Calculated properties

We ran MACE-MPA-0 (machine-learned potential) on GaCuAsBr [I2₁2₁2₁] and found that its ΔEf is -0.26 eV/atom. When YbC₆ [P6₃/mmc] ((0001) biaxial strain, ε∥ = -2.25%, ε⊥ = 0) is calculated with DFT (PBEsol), the lowest ω_opt(Γ) (< 0 if imaginary) is 60.20 cm-1. When Cd₂Mg₂Se₃Te [Pmm2] is calculated with DFT (PBE) (remark: doubtful), the orientationally averaged electronic relative permittivity εr,∞ is 6.236 and the direction-averaged n(0) is 2.497. When Si₂GeSn [Pmm2] (uniaxial [001] strain of +2%) is calculated with PBE0, the calculated band gap is 1.21 eV. We ran PET-MAD-S 1.6 (machine-learned potential) on Zn₃Mg₃S₅Se [P3m1] and found that its ΔEf is -1.31 eV/atom. Experiment gives As2Se3 (C2/m) a volume of 23.13 Å³/atom (diffraction). We ran PBE+D3(BJ) on As2Se3 [C2/m] and found that its average volume per atom is 22.9 Å³/atom. We ran PBE+D3(BJ) on GaIn₃Te₂Se₂ [P3m1] (uniaxial [11-20] strain of +1.6%) and found that its cell parameter a is 4.122 Å, its cell length c is 16.85 Å, its ρ_calc is 5.484 g/cm³, its average nearest-neighbour interatomic distance is 2.709 Å, its min. Se–1NN distance is 2.580 Å and its longest center-to-vertex distance in the Se coordination polyhedron is 2.689 Å. We ran PET-OMAD-S (machine-learned potential) on Nb₂ZrHf₂N₅ [R3m] and found that its ΔEf is -1.65 eV/atom. We ran MACE-MPA-0 (machine-learned potential) on CdNiCs₆O₂ [P-6m2] ((10-10) in-plane biaxial strain of -0.5%) and found that its energy difference ΔE with respect to the unstrained lattice is 0.077 meV atom⁻¹ and its average in-plane stress (tensile positive) is -0.049 GPa. When Zr6AlSiC4 [P-6m2] is calculated with DFT (PBEsol), the average volume per atom is 15.2 Å³/atom. We ran r²SCAN+rVV10 on Pb₃SSeTe [P3m1] and found that its average volume per atom is 29.6 Å³/atom. When BiCsF₄ [R-3m] (+2.25% shear deformation between [0001] and [1-100]) is calculated with DFT-LDA, the calculated band gap is 4.49 eV. When P (Cmce) is measured, the volume is 19.03 Å³/atom (293 K, diffraction). When P (phosphorus) [Cmce] is calculated with optB86b-vdW, the average volume per atom is 19.0 Å³/atom. When TaAl₃ (tantalum trialuminide) [Cmmm] is calculated with optB88-vdW, the lowest ω_opt(Γ) (< 0 if imaginary) is 39.74 cm-1. When Co₃SrO₄ [Pm-3m] is calculated with HSE06 hybrid DFT, the largest atomic spin magnetic moment is 2.732 μB. We ran rev-vdW-DF2 on Ge2Bi2Te5 [R3m] (+0.5% biaxial strain in the (0001) plane) and found that its energy difference ΔE with respect to the unstrained lattice is 0.311 meV atom⁻¹ and its average in-plane stress (tensile positive) is 0.357 GPa. When W₂SeTe₃ [P3m1] is calculated with r²SCAN+D3(BJ), the lowest ω_opt(Γ) (< 0 if imaginary) is 22.35 cm-1. When ZrTi2NbSi8 [Pm] (-1% uniaxial strain along [100]) is calculated with r2SCAN meta-GGA, the average DOS within approximately ±0.4 eV of the Fermi level is 0.321 states/eV per atom, the energy difference ΔE with respect to the unstrained lattice is 1.020 meV atom⁻¹ and the uniaxial stress (+ tensile, − compressive) is -2.226 GPa. When AlGaCu₂Se₄ [I-4] is calculated with PET-OMat-S (machine-learned potential), the average volume per atom is 22.4 Å³/atom. When Fe₃O₅ [Amm2] is calculated with MACE-MPA-0 (machine-learned potential) (remark: doubtful), the average volume per atom is 12.0 Å³/atom. When Al₃In [P-6m2] (constrained to the CdAl₃ lattice) is calculated with r2SCAN meta-GGA (remark: without LO-TO splitting), the highest Γ-point phonon frequency is 342 cm-1. When Li2MgNb2O7 [I4/mmm] is calculated with DFT-LDA, the average volume per atom is 11.1 Å³/atom. We ran DFT (PBEsol) on cubic Cs3Sb [Fm-3m] and found that its directionally averaged hole effective mass (harmonic mean) is 0.645 m₀. We ran rev-vdW-DF2 on H (hydrogen) [I4/mmm] and found that its average nearest-neighbour interatomic distance is 0.751 Å.